When the cesium scandium gold telluride CsSc3Au2Te6 in C2/m (+0.75% [010] uniaxial strain) is calculated with SevenNet-0 (machine-learned potential), the volume is 31.5 A^3/atom.

In the lab, unstrained AlN (P63mc) shows a volume of 10.43 Å³/atom (diffraction). When wurtzite AlN (+1.5% (0001) biaxial strain) is calculated with PBEsol, the volume is 10.7 A^3/atom.

We ran PET-OMat-S (machine-learned potential) on AlSbO4 in P2_1 (under 1.5 GPa pressure) and found that its volume is 18.1 A^3/atom.

Experimentally, BaTiO3 (R3m) has a volume of 12.83 Å³/atom (diffraction). We ran LDA on rhombohedral BaTiO3 and found that its volume is 12.4 A^3/atom.

We ran PBEsol on LaLuO3 in Pnma (+0.8% biaxial strain in the (010) plane) and found that its volume is 14.5 A^3/atom.

When CuAu-ordered Ga0.5Al0.5N is calculated with r2SCAN, the volume is 10.9 A^3/atom.

As measured, PbTiO3 (P4mm) has a volume of 12.62 Å³/atom (298 K, diffraction). We ran MACE-MPA-0 (machine-learned potential) on cubic PbTiO3 in Pm-3m (started as Pm-3m) and found that its volume is 12.6 A^3/atom.

When ordered Hf0.5Zr0.5O2 in Cmmm (+1.6% [001] uniaxial strain) is calculated with PBEsol, the volume is 12.6 A^3/atom.

When GaInN2 in Cm is calculated with LDA, the volume is 13.0 A^3/atom.

When the titanium cobalt nickel silicide Ti3Co2NiSi3 in Amm2 (-1.5% [100] uniaxial strain) is calculated with PET-OMat-S (machine-learned potential), the volume is 13.0 A^3/atom.

When ordered Sn0.25Ge0.75 in P-4m2 (+2% (100) biaxial strain) is calculated with PBE, the volume is 27.7 A^3/atom.

When PbBi in Fm-3m is calculated with PET-OMat-S (machine-learned potential), the volume is 34.5 A^3/atom.

In experiments on unstrained LiBiO2 (Ibam), the volume is 14.51 Å³/atom (diffraction). We ran MACE-MPA-0+D3(BJ) (machine-learned potential) on the lithium bismuth oxide LiBiO2 in P4mm (+4.5% (100) biaxial strain) and found that its volume is 14.7 A^3/atom.

When TaMn2 (P63/mmc) is measured, the volume is 13.26 Å³/atom (diffraction). When C14 TaMn2 is calculated with PBEsol, the volume is 12.7 A^3/atom.

When ordered Hg0.5Zn0.5S in Cm (+0.75% (010) biaxial strain) is calculated with r2SCAN, the volume is 22.8 A^3/atom.

When ordered Sn0.75Si0.25O2 in R-3 (+1.6% (0001) biaxial strain) is calculated with MACE-MPA-0 (machine-learned potential), the volume is 10.6 A^3/atom.

We ran MACE-MPA-0 (machine-learned potential) on ZrGe3O8 in C2/m (under 6 GPa pressure) and found that its volume is 10.3 A^3/atom.

When ordered In0.5Ga0.5Te in I222 (-1.5% (001) biaxial strain) is calculated with vdW-DF-C09, the volume is 29.1 A^3/atom.

We ran SevenNet-0 (machine-learned potential) on the magnesium zinc oxide MgZn2O3 in Imm2 and found that its volume is 12.4 A^3/atom.

When B4NPAs2 in R3m is calculated with GFN1-xTB (tight binding), the volume is 11.1 A^3/atom.

We ran PBE on Ni5S8 in C2/m (+1% biaxial strain in the (001) plane) and found that its volume is 15.7 A^3/atom.

When Ag2V2O3Se3 in R3 (at 4 GPa) is calculated with PBE, the volume is 15.8 A^3/atom.

We ran PBE+D3(BJ) on TaSbI in P3m1 and found that its volume is 25.7 A^3/atom.

In experiments on InP (F-43m), the volume is 25.41 Å³/atom (diffraction). We ran PBE on the indium phosphide InP in P-6m2 and found that its volume is 22.1 A^3/atom.

We ran PBEsol on ordered Rb0.5K0.5AlF4 in Cmmm and found that its volume is 13.5 A^3/atom.

When unstrained SiC (R3m) is measured, the volume is 10.36 Å³/atom (diffraction). We ran PBEsol on 4H-SiC (-1% [0001] uniaxial strain) and found that its volume is 10.3 A^3/atom.

When TiHfCN in R3m (+1.5% [0001] uniaxial strain) is calculated with PET-OMAD-S (machine-learned potential), the volume is 10.8 A^3/atom.

We ran PBE+U on Fe2RhO4 in Fd-3m and found that its volume is 11.7 A^3/atom.

We ran PBEsol on RuCo in P3m1 (-2% biaxial strain in the (0001) plane) and found that its volume is 11.6 A^3/atom.

When the La-Ag-Al compound La2AgAl in P4/mmm (under 6 GPa pressure) is calculated with PBE, the volume is 25.1 A^3/atom.

In experiments on unstrained CuInSe2 (I-42d), the volume is 24.24 Å³/atom (diffraction). When α-CuInSe2 (-1% (001) biaxial strain) is calculated with PET-OMat-S (machine-learned potential), the volume is 25.2 A^3/atom.

We ran MACE-MPA-0 (machine-learned potential) on the iron gallium oxide Fe2GaO4 in Imma (-2.4% (001) biaxial strain) and found that its volume is 11.1 A^3/atom.